Formula	Symmetry	System	lab value	Theory	Remark	Result
NiPtSi2	No. 31	ε_[010] = +1.5%, uniaxial	-	RPBE	-	density of states within about 0.2 eV of the Fermi energy 0.277 states/eV per atom
Na2MnSnTe4	Cm	+1.8% shear strain between [010] and [100]	-	DFT (PBE)	-	density of states within about 0.2 eV of the Fermi energy 0.439 states/eV per atom; spin polarization near the Fermi level 33.18 %; maximum atom-resolved spin moment 3.619 μB; strain energy 0.264 meV/atom; shear stress component 0.155 GPa
Mn2PdPt	No. 47	-	Mn2PdPt (L1_0 (CuAu-I type), Pt/Pd disordered, P4/mmm): ordered moment 4.093 μB (for Mn, 296 K, neutron powder diffraction)	DFT (PBEsol)	not the ground state	density of states within about 0.2 eV of the Fermi energy 0.399 states/eV per atom; spin polarization near the Fermi level -28.52 %; maximum atom-resolved spin moment 3.957 μB
As2Co2Sr	No. 139	sheared by +4.5% between the [001] and [110] axes	-	DFT (PBEsol)	-	density of states within about 0.2 eV of the Fermi energy 0.714 states/eV per atom; spin polarization near the Fermi level 28.24 %; maximum atom-resolved spin moment 0.430 μB; strain energy 5.101 meV/atom; shear stress component 2.072 GPa
Hf2N4TiV	No. 99	ε_[100] = -1.2%, uniaxial	-	DFT (PBEsol)	-	density of states within about 0.2 eV of the Fermi energy 0.491 states/eV per atom; strain energy 2.159 meV/atom; σ (uniaxial, tension positive) -5.176 GPa
CoIn2Ni	No. 123	+2% (100) biaxial strain	-	WC	-	density of states within about 0.2 eV of the Fermi energy 0.581 states/eV per atom; average Fermi velocity 4.469 10⁵ m/s; spin polarization near the Fermi level 2.40 %; maximum atom-resolved spin moment 0.477 μB
Fe2IrPt3Ni2	Pmmm	-	-	DFT (PBE)	-	density of states within about 0.2 eV of the Fermi energy 0.834 states/eV per atom; spin polarization near the Fermi level -19.07 %; maximum atom-resolved spin moment 3.099 μB
CoHf2Pd3Si4	No. 21	-	-	DFT-LDA	doubtful: the smearing may have much effect on the result	density of states within about 0.2 eV of the Fermi energy 0.631 states/eV per atom; maximum atom-resolved spin moment 0.001 μB
AuIn4	I4/mmm	-	-	DFT-LDA	-	density of states within about 0.2 eV of the Fermi energy 0.412 states/eV per atom
ordered InP0.5Sb0.5	No. 156	at 1 GPa	-	DFT (PBE)	-	density of states within about 0.2 eV of the Fermi energy 0.041 states/eV per atom
BaMnSb2	I4/mmm	-2.4% biaxial strain in the (001) plane	BaMnSb2 (I4/mmm): ordered moment 3.95 μB (for Mn, at 4 K, by neutron diffraction, on a single crystal)	DFT (PBE)	not the ground state	density of states within about 0.2 eV of the Fermi energy 0.807 states/eV per atom; spin polarization near the Fermi level -29.07 %; maximum atom-resolved spin moment 3.804 μB; strain energy 8.846 meV/atom; average in-plane stress (σxx + σyy)/2 (tensile > 0) -1.835 GPa
CdCu3Mg2Sb4	No. 111	-	-	DFT (PBEsol)	-	density of states within about 0.2 eV of the Fermi energy 0.402 states/eV per atom
GePd6Si2	No. 189	-	-	r2SCAN meta-GGA	-	density of states within about 0.2 eV of the Fermi energy 0.202 states/eV per atom
Br2CrO2Ti	No. 25	cell parameters taken from TiCrO2Cl2	-	rVV10	-	density of states within about 0.2 eV of the Fermi energy 0.589 states/eV per atom; spin polarization near the Fermi level 97.46 %; maximum atom-resolved spin moment 2.501 μB
Ti3PdSi4	Pm	-	-	DFT-LDA	-	density of states within about 0.2 eV of the Fermi energy 0.682 states/eV per atom
rock-salt YAs	Fm-3m	at 3 GPa	-	DFT (PBE)	-	density of states within about 0.2 eV of the Fermi energy 0.113 states/eV per atom
PbBi	Pm-3m	-	-	DFT (PBEsol)	-	density of states within about 0.2 eV of the Fermi energy 0.584 states/eV per atom; average Fermi velocity 11.68 10⁵ m/s; Voigt–Reuss–Hill shear modulus 8.27 GPa; Hill-averaged Young's modulus 23.54 GPa; ν (Hill average) 0.422
Co	No. 225	-	Young's modulus 199.7 GPa (β (fcc), 298 K), C11 225 GPa (298 K); Co (ε, hexagonal, P63/mmc): shear modulus 76 GPa	RPBE	-	density of states within about 0.2 eV of the Fermi energy 1.180 states/eV per atom; average Fermi velocity 3.714 10⁵ m/s; spin polarization near the Fermi level -74.51 %; Voigt–Reuss–Hill shear modulus 84.64 GPa; Hill-averaged Young's modulus 220.2 GPa; elastic stiffness coefficient c11 240.6 GPa
Co2MgO3	No. 156	at 16 GPa	-	r2SCAN meta-GGA	doubtful	density of states within about 0.2 eV of the Fermi energy 0.272 states/eV per atom; spin polarization near the Fermi level -55.74 %
NNb	No. 186	-	-	TPSS	-	density of states within about 0.2 eV of the Fermi energy 0.275 states/eV per atom; average Fermi velocity 3.210 10⁵ m/s
BaSb2	No. 191	-	-	r2SCAN+D3(BJ)	-	density of states within about 0.2 eV of the Fermi energy 0.546 states/eV per atom; average Fermi velocity 4.758 10⁵ m/s
B2 MoTa	-	sheared by +1.8% between the [001] and [110] axes	-	DFT (PBEsol)	-	density of states within about 0.2 eV of the Fermi energy 0.588 states/eV per atom; average Fermi velocity 7.978 10⁵ m/s; strain energy 0.664 meV/atom; shear stress component 0.889 GPa
AgCdCu	No. 74	-	-	DFT-LDA	-	density of states within about 0.2 eV of the Fermi energy 0.342 states/eV per atom
Mn2PbSb	No. 187	-	-	DFT (PBE)	-	density of states within about 0.2 eV of the Fermi energy 0.539 states/eV per atom; average Fermi velocity 4.904 10⁵ m/s; spin polarization near the Fermi level -10.79 %; maximum atom-resolved spin moment 3.323 μB